formula, space group, case, method, result, observed
cesium indium antimonide (Cs₂InSb₂), Cmcm, -, DFT-HSE06, calculated direct gap E_g^dir 1.06 eV; calculated band gap including spin-orbit coupling 1.05 eV, -
PtTe2, P-3m1, -, r2SCAN+D4, calculated energy band gap 0.00 eV, "PtTe2 (1T monolayer, P-3m1): band gap 0.51 eV (monolayer, film, scanning tunneling spectroscopy)"
HfSiTe3, R-3, -, vdW-DF3-opt2, calculated energy band gap 0.00 eV, -
BaCaNb2O6, Pmn21, -, DFT-r2SCAN, ΔH_f -3.04 eV atom⁻¹, -
barium palladium antimonide (BaPd₄Sb₄), Cmcm, (100) slab, DFT-r2SCAN, surface energy γ 0.47 J/m2, -
ScZrN2, P63/mmc, -, r2SCAN+rVV10, rigidity modulus 161 GPa; Young's modulus 395 GPa, -
thallium bismuth telluride (TlBiTe₂), Fd3̄m, -, r2SCAN+rVV10, volume 34.5 Å³ per atom, -
AlHCl2, Immm, -, r2SCAN+rVV10, volume 17.2 Å³ per atom, -
calcium bismuth oxide (Ca₁₁Bi₂O₁₁), I4/mmm, -, "r2SCAN, from the optical spectrum", Drude plasma frequency 3.83 eV, -
YBO₃, R3̄c, -, DFT-HSE06, ΔH_f -3.24 eV atom⁻¹, -
Dy-Ga-Sn compound DyGaSn, P6₃/mmc, (101̄2) slab, DFT-r2SCAN, vacuum work function 4.08 eV, -
Bi2SeS2, Pnma, -, perturbation theory (r2SCAN), electronic relative permittivity ε_el provided to AMSET 12.8, -
Cu₃GeS₄ (331) surface, P4̄3m, -, r2SCAN+rVV10, surface energy γ 0.76 J/m2, -
SF4, Fdd2, (100) surface, r2SCAN+rVV10, surface energy γ 0.10 J/m2, -
A15 Ta₃Sb (100) surface, -, -, DFT-r2SCAN, surface energy γ 2.36 J/m2, -
Mg₂Hf(CN₂)N₂, P3̄m1, -, DFT-r2SCAN, net magnetic moment μ 0.00 μ_B/atom, -